layered perovskite La2O7Ti2 (#4); r2SCANh; high-frequency dielectric constant 4.86
rocksalt NiO; HSEsol; high-frequency dielectric constant 5.31; vs experiment: electronic permittivity = 5.7 (experimental column of Table I)
3C-SiC (F-43m); RPBE; high-frequency dielectric constant 7.03; vs experiment: electronic permittivity = 6.52 (3C)
BrIn (#63), based on the r²SCAN-rVV10 crystal structure; r2SCAN+rVV10 with independent particles and r2SCAN+rVV10's gap; high-frequency dielectric constant 7.80; vs experiment: electronic permittivity = 6.5